formula  symmetry  system  method  remark  result  measured
CsCl-type TiAu  -  -  AM05  -  cell volume per atom 16.6 Å^3/atom  volume 17.23 Å³/atom (diffraction)
cubic CoPt  Pm-3m, cubic  -  LDA  -  total magnetic moment per atom 1.05 μB per atom  CoPt (tetragonal, P4/mmm): saturation moment per atom 1.18 μB (low temperature)
trigonal Tl2As2HfS6  P-3, trigonal  -  optB88-vdW  -  CBM effective mass 1.01 m₀  -
3R-MoS2  -  +0.8% uniaxial strain parallel to [11-20]  LDA  doubtful  CBM effective mass 0.61 m₀  MoS2 (P63/mmc): electron mass 0.85 m_e (approximate, electron-doped surface layer, density of order 1e13 cm-2, ARPES)
monoclinic GeBiSbTe4  Cm, monoclinic  -  PBE0@PBE  doubtful: the step to a band edge, which was taken from another method's bands, may not hold here  calculated Eg (direct) 0.843 eV  GeBiSbTe4 (trigonal, R-3m): band gap 0.2 eV
monoclinic Pb3ZrTi2O9  Cm, monoclinic  under biaxial strain of +1% in the (001) plane, other dimensions fixed  GGA-PBEsol  -  reciprocal of the direction-averaged inverse hole effective mass 0.565 m₀; total energy per atom referenced to zero strain 1.638 meV per atom; average in-plane stress (σxx + σyy)/2 (tensile > 0) 2.398 GPa  -
tetragonal SnZnPF  P4/mmm, tetragonal  -  GGA-PBE  -  bulk modulus 47 GPa  -
orthorhombic Zn2CdO3  Cmc21, orthorhombic  +3% isotropic strain within the (001) plane  PET-OMat-S+D3(BJ) (machine-learned potential)  -  cell volume per atom 13.7 Å^3/atom  -
rhombohedral ZrTa4W3C8  R3m, rhombohedral  -2.4% isotropic strain within the (0001) plane  TPSS  doubtful  total energy per atom referenced to zero strain 21.25 meV per atom  -
orthorhombic FeCoB2  Pmc21, orthorhombic  -  vdW-DF-C09  -  electronic DOS in a window of about ±0.2 eV centered on the Fermi energy 0.582 states/eV per atom; spin polarization near EF -63.72 %; largest single-site spin moment (m_max) 0.969 Bohr magnetons  -
tetragonal Bi2RuCoO6  P4/mmm, tetragonal  -  SevenNet-0 (machine-learned potential)  -  bulk modulus 174 GPa  -
zircon-type HfSiO4  -  +2.4% uniaxial strain parallel to [100]  PET-MAD-S 1.6 (machine-learned potential)  -  cell volume per atom 11.0 Å^3/atom  unstrained HfSiO4 (I41/amd): volume 10.73 Å³/atom (diffraction)
Ge4S2SeTe  Pm  +1% biaxial strain in the (001) plane  HSE06@PBE  -  calculated energy gap 0.62 eV  -
monoclinic Fe3CoB4  Pm, monoclinic  +2% uniaxial strain parallel to [001]  GGA-PBEsol  -  total magnetic moment per atom 0.42 μB per atom  -
alpha-Bi2SeO5  Aem2, orthorhombic  under biaxial strain of -4.5% in the (100) plane, other dimensions fixed  r²SCAN+D4  doubtful  reciprocal of the direction-averaged inverse hole effective mass 2.378 m₀  -
orthorhombic Ca2OF2  Cmmm, orthorhombic  under 4.5 GPa pressure  PBE+D3  -  cell volume per atom 13.8 Å^3/atom  -
6H-SiC  -  P63mc starting geometry  GFN1-xTB (tight binding)  -  calculated Eg (direct) 2.961 eV  SiC (3C, F-43m): smallest direct gap 6.0 eV (298 K)
tetragonal ScNbO4  P-4m2, tetragonal  same cell size and shape as YNbO4  GGA-PBEsol  doubtful  CBM effective mass 0.61 m₀  -
tetragonal ordered In0.5Al0.5P  P-4m2, tetragonal  -1% uniaxial strain parallel to [001]  GGA-PBEsol  -  lowest zone-center optical phonon frequency (negative if imaginary) 95.90 cm-1; mean electronic dielectric constant ε∞ 9.536  -
monoclinic Cr3MnSe4  P2/m, monoclinic  -  r²SCAN  not the ground state  electronic DOS in a window of about ±0.2 eV centered on the Fermi energy 0.479 states/eV per atom; spin polarization near EF 30.38 %; largest single-site spin moment (m_max) 4.121 Bohr magnetons  -
α-quartz SiO2  -  -  non-SCC DFTB (tight binding)  -  relative energy vs. the I-4m2 polymorph -9.84 meV per atom  -
trigonal Zr2HfO6  P-3m1, trigonal  under 7.5 GPa pressure  GGA-PBE  -  length of lattice vector a 3.578 angstrom; lattice parameter c 8.765 angstrom; calculated density 7.809 g/cm³; mean nearest-neighbor separation 2.188 angstrom; minimum first-shell coordination distance d_min of O 2.181 angstrom; maximum first-shell O–neighbour separation r_max 2.197 angstrom  -
Cu  -  -  SevenNet-l3i5 (machine-learned potential)  -  bulk modulus 155 GPa  bulk modulus 140 GPa (fcc)
Zr2S3Se  P3m1  at 1 GPa  PBE+D3(BJ)  -  cell volume per atom 22.2 Å^3/atom  -